Computed values

La2TiVO6 (P4/mmm) was studied in DFT (PBE), where its cell parameter a equals 3.937 Å, its cell parameter along the c axis equals 7.858 Å, its ρ equals 6.442 g/cc and its mean nearest-neighbor separation equals 2.121 Å. MgMnF4 (Cmmm) (uniaxial strain ε = +2% along [010]) was studied in DFT (PBE), where its cell parameter a equals 6.850 Å, its length of lattice vector b equals 7.003 Å, its cell parameter along the c axis equals 3.185 Å, its ρ equals 3.374 g/cc, its mean nearest-neighbor separation equals 2.048 Å and its shortest Mg–neighbor distance in the first coordination shell equals 2.012 Å. RuCo5Cu (P-6m2) was studied in DFT (PBE), where its cell parameter a equals 2.556 Å, its cell parameter along the c axis equals 28.54 Å, its ρ equals 9.450 g/cc, its mean nearest-neighbor separation equals 2.487 Å, its shortest Co–neighbor distance in the first coordination shell equals 2.434 Å and its distance from Co to its farthest first-shell neighbor equals 2.572 Å. AuCuSn2 (R-3) was studied in DFT (LDA), where its cell parameter a equals 7.264 Å, its cell parameter along the c axis equals 15.70 Å, its ρ equals 10.37 g/cc, its mean nearest-neighbor separation equals 2.602 Å, its shortest Sn–neighbor distance in the first coordination shell equals 2.615 Å and its distance from Sn to its farthest first-shell neighbor equals 2.888 Å. BaHgOSe (Pm) was studied in DFT (PBE), where its cell parameter a equals 7.208 Å, its length of lattice vector b equals 3.928 Å, its cell parameter along the c axis equals 14.33 Å, its ρ equals 7.132 g/cc, its mean nearest-neighbor separation equals 2.486 Å and its angle β between the conventional lattice vectors a and c equals 96.52 degrees. Within PBE+D3(BJ), WReS4 (P-3m1) (at 6 GPa) is found to have a cell parameter a of 3.086 Å, a cell parameter along the c axis of 22.94 Å, a ρ of 8.743 g/cc, a mean nearest-neighbor separation of 2.384 Å and a mean bond length between the W site and its 6 nearest neighbours of 2.388 Å. La4HfTi3O14 (R-3m) (-3.6% biaxial strain in the (0001) plane) was studied in DFT (PBE), where its cell parameter a equals 7.201 Å, its cell parameter along the c axis equals 18.91 Å, its ρ equals 6.464 g/cc, its mean nearest-neighbor separation equals 2.064 Å, its shortest O–neighbor distance in the first coordination shell equals 1.942 Å and its distance from O to its farthest first-shell neighbor equals 2.280 Å. Within DFT (PBE), Rb4NiBi2 (C2221) is found to have a cell parameter a of 6.292 Å, a length of lattice vector b of 11.19 Å and a cell parameter along the c axis of 17.79 Å. Within DFT (r2SCAN), V12AlSn3 (Pmmm) (at 5 GPa) is found to have a cell parameter a of 4.871 Å, a length of lattice vector b of 4.887 Å, a cell parameter along the c axis of 9.637 Å, a ρ of 7.199 g/cc, a mean nearest-neighbor separation of 2.456 Å and a shortest V–neighbor distance in the first coordination shell of 2.246 Å. Within DFT (PBE), W2TeO9 (Cmmm) (uniaxial strain ε = -1.2% along [100]) is found to have a cell parameter a of 7.344 Å, a length of lattice vector b of 12.81 Å, a cell parameter along the c axis of 3.827 Å, a ρ of 5.896 g/cc, a mean nearest-neighbor separation of 1.908 Å and a shortest Te–neighbor distance in the first coordination shell of 1.914 Å. CoPtNi (P3m1) was studied in DFT (PBEsol), where its cell parameter a equals 2.618 Å, its cell parameter along the c axis equals 6.212 Å, its ρ equals 14.08 g/cc and its mean nearest-neighbor separation equals 2.482 Å. Ba-122 (BaFe2As2) (under biaxial strain of +2.4% in the (001) plane) was studied in DFT (PBEsol), where its cell parameter a equals 4.012 Å, its cell parameter along the c axis equals 12.02 Å, its ρ equals 6.848 g/cc, its mean nearest-neighbor separation equals 2.528 Å, its shortest As–neighbor distance in the first coordination shell equals 2.313 Å and its distance from As to its farthest first-shell neighbor equals 2.313 Å. When unstrained BaFe2As2 (ThCr2Si2 type, I4/mmm) is measured, a = 3.962, c = 13.017 Å (298 K). PtAg2Cu3 (Cm) was studied in DFT (PBEsol), where its cell parameter a equals 13.59 Å, its length of lattice vector b equals 2.765 Å, its cell parameter along the c axis equals 4.684 Å, its ρ equals 11.99 g/cc, its mean nearest-neighbor separation equals 2.601 Å and its angle β between the conventional lattice vectors a and c equals 108.9 degrees. Within DFT (PBEsol), Bi3Sb2Te5 (R-3m) (+2% uniaxial strain along [0001]) is found to have a cell parameter a of 4.706 Å, a cell parameter along the c axis of 48.96 Å, a ρ of 8.003 g/cc, a mean nearest-neighbor separation of 3.158 Å, a shortest Te–neighbor distance in the first coordination shell of 3.119 Å and a distance from Te to its farthest first-shell neighbor of 3.215 Å. Within DFT (PBE), CoFe (P-6m2) (uniaxial strain ε = +2% along [0001]) (remark: doubtful) is found to have a cell parameter a of 2.453 Å, a cell parameter along the c axis of 4.009 Å, a ρ of 9.120 g/cc, a mean nearest-neighbor separation of 2.453 Å, a shortest Fe–neighbor distance in the first coordination shell of 2.453 Å and a distance from Fe to its farthest first-shell neighbor of 2.454 Å. As measured, unstrained CoFe (phase not stated) has a density of 8.3 g/cm³ (Permendur, nominal 50% Co). ordered Hf0.5Zr0.5N (C2) was studied in DFT (r2SCAN), where its cell parameter a equals 5.569 Å, its length of lattice vector b equals 9.671 Å, its cell parameter along the c axis equals 5.569 Å, its ρ equals 10.49 g/cc, its mean nearest-neighbor separation equals 2.244 Å and its angle β between the conventional lattice vectors a and c equals 109.5 degrees. GeSi2O6 (C222) (under biaxial strain of -1.5% in the (001) plane) was studied in DFT (PBEsol), where its cell parameter a equals 5.066 Å, its length of lattice vector b equals 8.913 Å, its cell parameter along the c axis equals 5.773 Å, its ρ equals 2.864 g/cc, its mean nearest-neighbor separation equals 1.627 Å and its shortest Si–neighbor distance in the first coordination shell equals 1.611 Å. Within DFT (PBE), NbRu3O8 (Cmmm) is found to have a cell parameter a of 6.675 Å, a length of lattice vector b of 6.779 Å, a cell parameter along the c axis of 5.803 Å, a ρ of 6.629 g/cc, a mean nearest-neighbor separation of 1.965 Å and a shortest Ru–neighbor distance in the first coordination shell of 1.889 Å. Within PBE+D3(BJ), O1-NiO2 (under biaxial strain of +0.75% in the (0001) plane) is found to have a cell parameter a of 2.839 Å, a ρ of 4.949 g/cc, a mean nearest-neighbor separation of 1.887 Å, a shortest O–neighbor distance in the first coordination shell of 1.887 Å, a distance from O to its farthest first-shell neighbor of 1.887 Å and an ε_⊥ (normal to the (0001) plane) of -0.826 %. Sc4In3YN8 (Pm) (under biaxial strain of +0.8% in the (001) plane) was studied in DFT (r2SCAN), where its cell parameter a equals 5.719 Å, its length of lattice vector b equals 3.305 Å, its cell parameter along the c axis equals 10.73 Å, its ρ equals 6.031 g/cc, its mean nearest-neighbor separation equals 2.287 Å and its shortest In–neighbor distance in the first coordination shell equals 2.282 Å. delafossite CuTaN2 (R-3m) was studied in DFT (r2SCAN), where its cell parameter a equals 3.143 Å, its cell parameter along the c axis equals 17.43 Å, its ρ equals 9.105 g/cc, its mean nearest-neighbor separation equals 1.912 Å, its shortest Cu–neighbor distance in the first coordination shell equals 1.850 Å and its distance from Cu to its farthest first-shell neighbor equals 1.850 Å. Measurements on CuTaN2 (R-3m) find a = 3.136, c = 17.438 Å (powder). Within DFT (PBEsol), Fe2PtNi (Pmmm) (under biaxial strain of -0.8% in the (010) plane) is found to have a cell parameter a of 2.588 Å, a length of lattice vector b of 3.649 Å, a cell parameter along the c axis of 5.107 Å, a ρ of 12.58 g/cc, a mean nearest-neighbor separation of 2.471 Å and a shortest Pt–neighbor distance in the first coordination shell of 2.553 Å. PbZrO3 (Amm2) (+1% biaxial strain in the (001) plane) was studied in DFT (PBE), where its cell parameter a equals 4.207 Å, its length of lattice vector b equals 5.986 Å, its cell parameter along the c axis equals 6.025 Å, its ρ equals 7.584 g/cc, its mean nearest-neighbor separation equals 2.119 Å and its shortest Pb–neighbor distance in the first coordination shell equals 2.375 Å. When PbZrO3 (Amm2) is measured, a = 4.134, b = 5.89, c = 5.897 Å (diffraction, on the paper's own axes). When unstrained PbZrO3 (Pbam) is measured, the density is 8.3 g/cm³. ordered Sc0.5In0.5N (C2/m) was studied in DFT (PBEsol), where its cell parameter a equals 21.22 Å, its length of lattice vector b equals 3.228 Å, its cell parameter along the c axis equals 5.598 Å, its ρ equals 6.538 g/cc, its mean nearest-neighbor separation equals 2.263 Å and its angle β between the conventional lattice vectors a and c equals 95.79 degrees. PtNi7Si8 (Cm) (-3% uniaxial strain along [010]) was studied in DFT (PBE), where its cell parameter a equals 11.55 Å, its length of lattice vector b equals 6.541 Å, its cell parameter along the c axis equals 5.336 Å, its ρ equals 6.845 g/cc, its mean nearest-neighbor separation equals 2.304 Å and its shortest Pt–neighbor distance in the first coordination shell equals 2.385 Å. Within DFT (PBEsol), orthorhombic InS (Pnnm) is found to have a cell parameter a of 4.367 Å, a length of lattice vector b of 10.66 Å, a cell parameter along the c axis of 3.942 Å, a ρ of 5.317 g/cc and a mean nearest-neighbor separation of 2.514 Å. Experiment gives it a = 4.451, b = 10.65, c = 3.946 Å (orthorhombic, single crystal, 275 K, single-crystal X-ray diffraction, on the paper's own axes) and a density of 5.2 g/cm³ (orthorhombic, 298 K). cyclododecasulfur (S) was studied in r²SCAN+D3(BJ) (remark: doubtful), where its cell parameter a equals 4.633 Å. Experiment gives S (Pnnm) a = 4.725, b = 9.104, c = 14.532 Å (diffraction, on the paper's own axes). In2GaAlO6 (P-6m2) was studied in DFT (PBEsol), where its cell parameter a equals 3.289 Å, its cell parameter along the c axis equals 11.96 Å, its ρ equals 6.258 g/cc, its mean nearest-neighbor separation equals 1.963 Å, its shortest Al–neighbor distance in the first coordination shell equals 1.876 Å and its distance from Al to its farthest first-shell neighbor equals 1.899 Å. Y3Co13B2 (P6/mmm) was studied in DFT (PBE), where its cell parameter a equals 4.976 Å and its cell parameter along the c axis equals 10.76 Å. When Y3Co13B2 (P6/mmm) is measured, a = 5.006, c = 10.853 Å (298 K). NbMoCo6 (P-6m2) (P = 2.5 GPa) was studied in DFT (PBEsol), where its cell parameter a equals 5.049 Å, its cell parameter along the c axis equals 4.043 Å, its ρ equals 10.09 g/cc and its mean nearest-neighbor separation equals 2.444 Å. InGa3Se3S (P3m1) (uniaxial strain ε = +1% along [0001]) was studied in PBE+D3(BJ), where its cell parameter a equals 3.790 Å, its cell parameter along the c axis equals 16.21 Å, its ρ equals 4.882 g/cc, its mean nearest-neighbor separation equals 2.483 Å, its shortest Ga–neighbor distance in the first coordination shell equals 2.448 Å and its distance from Ga to its farthest first-shell neighbor equals 2.628 Å. Within DFT (PBEsol), ordered Cd0.5Hg0.5Te (P3m1) (uniaxial strain ε = -0.5% along [11-20]) is found to have a cell parameter a of 4.596 Å, a cell parameter along the c axis of 7.532 Å, a ρ of 6.874 g/cc, a mean nearest-neighbor separation of 2.812 Å, a shortest Te–neighbor distance in the first coordination shell of 2.808 Å and a distance from Te to its farthest first-shell neighbor of 2.822 Å.